DFT results

With PBEsol, we obtain for CsCl-type SrTe in Pm-3m (at 1 GPa) a mean atomic volume of 31.6 Å³/atom.
Calculations on tetragonal Ag$_2$PbSiO$_4$ in I-4 with HSE06 yield a mean atomic volume of 14.6 Å³/atom.
With SevenNet-0 (machine-learned potential), we obtain for rhombohedral CdPb$_4$S$_4$Se in R3m a mean atomic volume of 26.3 Å³/atom.
Calculations on cubic LiMg$_2$La in Fm-3m with r2SCAN yield a mean atomic volume of 26.6 Å³/atom.
With r2SCAN, we obtain for trigonal Mn$_2$RuC$_6$As$_6$ in P-31m (remark: not the ground state) a mean atomic volume of 22.0 Å³/atom.
With r2SCAN+rVV10, we obtain for SnIn4S7 in P-3m1 a mean atomic volume of 22.7 Å³/atom.
With r2SCAN, we obtain for trigonal KAg$_3$CdC$_6$N$_6$ in P312 (remark: doubtful: it relaxed to a cell whose proportions differ from the given one's by over 8%) a mean atomic volume of 19.8 Å³/atom.
Calculations on SrCF in C2/m with PBEsol yield a mean atomic volume of 17.3 Å³/atom.
With rev-vdW-DF2, we obtain for trigonal Hf$_3$Ti$_2$Se$_9$Te in P3m1 (at 1.5 GPa) a mean atomic volume of 23.2 Å³/atom.
With PBEsol, we obtain for cubic TaCo$_4$Cu in F-43m (+4.5% biaxial strain in the (001) plane) a mean atomic volume of 12.0 Å³/atom.
Calculations on fluorite-type PtSn$_2$ in Fm-3m with AM05 yield a mean atomic volume of 22.3 Å³/atom. In the lab, it shows a volume of 22.19 Å³/atom (diffraction).
With PET-OMat-S (machine-learned potential), we obtain for BaIn in Cmcm (remark: doubtful: it relaxed to a cell whose proportions differ from the given one's by over 8%) a mean atomic volume of 41.9 Å³/atom.
With r2SCAN, we obtain for LaPtSbO6 in P312 a mean atomic volume of 14.0 Å³/atom.
Calculations on rhombohedral Ti$_3$Te$_4$ in R-3 with PBEsol yield a mean atomic volume of 27.0 Å³/atom.
With r2SCAN, we obtain for cubic CuBGe$_4$N$_4$ in P-43m (remark: doubtful: two programs disagree under PBEsol) a mean atomic volume of 26.5 Å³/atom.
Calculations on cubic indium(I) chloride in Fm-3m with r2SCAN yield a mean atomic volume of 32.5 Å³/atom. Experiment gives InCl (P213) a volume of 29.56 Å³/atom (diffraction).
Calculations on monoclinic Gd$_2$HgPtAl$_8$Ge$_4$ in C2/m with PBEsol yield a mean atomic volume of 19.8 Å³/atom.
With r2SCAN, we obtain for orthorhombic TiVCr$_2$N$_4$ in Pmmm (at 4 GPa) a mean atomic volume of 9.1 Å³/atom.
Calculations on hexagonal tin(II) telluride in P6$_3$/mmc with r2SCAN+rVV10 yield a mean atomic volume of 32.4 Å³/atom. In the lab, SnTe (Fm-3m) shows a volume of 31.11 Å³/atom (diffraction).
Calculations on SnPtS4 in P3m1 with r2SCAN+rVV10 yield a mean atomic volume of 21.2 Å³/atom.
With SevenNet-0 (machine-learned potential), we obtain for orthorhombic HfZrTaO$_6$ in Cmmm a mean atomic volume of 10.9 Å³/atom.
Calculations on orthorhombic LaZn$_2$GeC in Cmcm (+0.8% biaxial strain in the (001) plane) with PET-MAD-S 1.6 (machine-learned potential) yield a mean atomic volume of 17.5 Å³/atom.
With r2SCAN, we obtain for orthorhombic MgHF in Ima2 a mean atomic volume of 10.4 Å³/atom.
Calculations on orthorhombic scandium(III) telluride in Fddd with PET-OMAD-S (machine-learned potential) yield a mean atomic volume of 28.5 Å³/atom. When it is measured, the volume is 29.41 Å³/atom (298 K, diffraction).
Calculations on orthorhombic RhSbS in Pmn2$_1$ with PBEsol yield a mean atomic volume of 18.7 Å³/atom.
Calculations on triclinic C$_6$H$_{11}$NO$_5$ in P1 (at 4 GPa) with vdW-DF3-opt1 yield a mean atomic volume of 6.9 Å³/atom. In experiments on C6H11NO5 (P1) at ambient pressure, the volume is 8.15 Å³/atom (150 K, diffraction).
Calculations on orthorhombic Pb$_2$SnS$_3$ in Pmmn with PET-OMAD-S (machine-learned potential) yield a mean atomic volume of 25.1 Å³/atom.
Calculations on cubic NbRuFeIn in F-43m (-1.5% biaxial strain in the (001) plane) with LAK yield a mean atomic volume of 15.6 Å³/atom.
With PBEsol, we obtain for Fe3CoPdMn in P3m1 (at 10 GPa) a mean atomic volume of 11.2 Å³/atom.
With r2SCAN+D3(BJ), we obtain for monoclinic As$_2$SO$_2$ in C2 (+3% biaxial strain in the (001) plane) a mean atomic volume of 20.0 Å³/atom.
With PBEsol, we obtain for hexagonal LuNi$_5$ in P6/mmm a mean atomic volume of 12.8 Å³/atom. As measured, it has a volume of 13.39 Å³/atom (diffraction).
With PET-OMAD-S (machine-learned potential), we obtain for monoclinic Sc$_4$SbTe$_4$ in C2/m a mean atomic volume of 26.7 Å³/atom.